| Compound | Space group | Case | Theory | Remark | Result | measured |
|---|---|---|---|---|---|---|
| AlB2-type ScB2 | P6/mmm | +1.6% biaxial strain in the (0001) plane | DFT-LDA | - | volume 9.8 Å³/atom | unstrained ScB2 (P6/mmm): volume = 10.08 Å³/atom (diffraction) |
| trigonal BeHSbSr | P3m1 | uniaxially strained by +3% along [0001], zero transverse strain | DFT-LDA | - | energy difference ΔE with respect to the unstrained lattice 4.071 meV atom⁻¹; σ_uniaxial (tensile > 0) 2.405 GPa | - |
| triclinic ordered AuAlSe0.5S1.5 | P1 | - | r²SCAN | - | E_f -0.76 eV atom⁻¹ | - |
| orthorhombic AuGeSr2 | Amm2 | fixed Sr2IrGe cell | GGA-PBEsol | - | N(E) within ~0.2 eV of EF 0.657 states/eV per atom; average Fermi velocity 3.609 10⁵ m/s; orientationally averaged unscreened plasma frequency 3.311 eV; ρ0λ averaged over transport directions 21.35 10⁻¹⁶ Ω m² | - |
| tetragonal Br5ClCs2Ru | I4mm | - | HSE12s | - | volume 35.6 Å³/atom | - |
| tetragonal GaMgSiY3 | I4/mmm | - | GGA-PBEsol | - | N(E) within ~0.4 eV of EF 0.702 states/eV per atom; GH 23.01 GPa; isotropic Young's modulus in the Voigt–Reuss–Hill (VRH) scheme 61.30 GPa; frequency of the highest optical mode at Γ in the computed cell 237.8 cm⁻¹; formation energy referenced to the P4/mmm phases of MgY3Ga2 and MgY3Si2 1.636 meV atom⁻¹; isotropic Poisson ratio (VRH) 0.332 | - |
| NiAs-type IrSn | P63/mmc | pressurized to 1.5 GPa | r²SCAN | without LO-TO splitting | highest-frequency Γ mode without LO–TO splitting 176 cm⁻¹ | - |
| tetragonal H2LuO2Y | P-4m2 | - | HSE | - | theoretical bandgap 4.87 eV | - |